First-principles data

crystal  symmetry  measured  functional  remark  volume [Å3/atom]
V5Sn  #65  -  r²SCAN  -  14.5
Ag2GaAl6  #12  -  r2SCAN+SOC  -  16.5
Co2Cu5  #139  -  GGA-PBEsol  -  11.1
MgLaCu2  #194  -  SevenNet-0 (machine-learned potential)  doubtful: it relaxed to a cell whose proportions differ from the given one's by over 8%  20.7
Ti5NbRu6  Immm  -  GGA-PBEsol  -  14.4
Ba2IrO4  #139  -  MACE-MPA-0 (machine-learned potential)  -  16.0
La3AuGa2  #123  -  r²SCAN  -  26.8
TaMoN2  #187  -  r²SCAN  -  10.4
SnSi2Ge3  #20  -  GGA-PBEsol  -  23.5
V4InC2As  P-6m2  -  GGA-PBEsol  -  12.2
BaPt2Ga2  #129  -  r²SCAN  -  21.0
InSbSe3  #36  -  PET-MAD-S 1.6+D3(BJ) (machine-learned potential)  -  26.5
FeCo5  P4/mmm  -  EAM (force field)  -  11.2
AuAsO4  #82  -  WC  -  13.8
Sn5Se5S  C2/m  -  PET-MAD-S 1.6 (machine-learned potential)  -  27.1
YRhSb  #216  -  r²SCAN  -  23.1
Ba3Sr  #12  -  r²SCAN  -  64.8
Ba3TaN3  Cmcm  -  HSE  -  23.2
Ba2LaTaO6  C2/m  -  HSE  -  16.1
BaSr2Mg3O6  #5  -  GGA-PBEsol  -  15.7
AgPd4Sn  #216  -  PET-OMat-S (machine-learned potential)  -  17.7
Ag3CuAl3  #107  -  GGA-PBEsol  -  15.2
Rh2Pd7  #162  -  PET-MAD-S 1.6 (machine-learned potential)  -  14.6
Sr2MgS2I2  I4/mmm  -  MS2  -  29.5
V3W5  Im-3m  -  GGA-PBEsol  -  14.6
Sc6GaAl  #38  -  PET-OMAD-S (machine-learned potential)  -  20.6
CrRu2Be  #225  -  LDA  -  11.3
Mg3ZnCd2S3Se3  #8  -  HSE  -  24.8
ZnInGaSe2Te2  C2  -  r²SCAN  -  29.5
β-NaS  P63/mmc  NaS (R-3m): volume 26.23 Å³/atom (diffraction)  LDA  -  20.5
NiCd3  #221  -  GGA-PBEsol  -  17.2
Ca2ZrSnN4  #10  -  MACE-MPA-0 (machine-learned potential)  -  13.5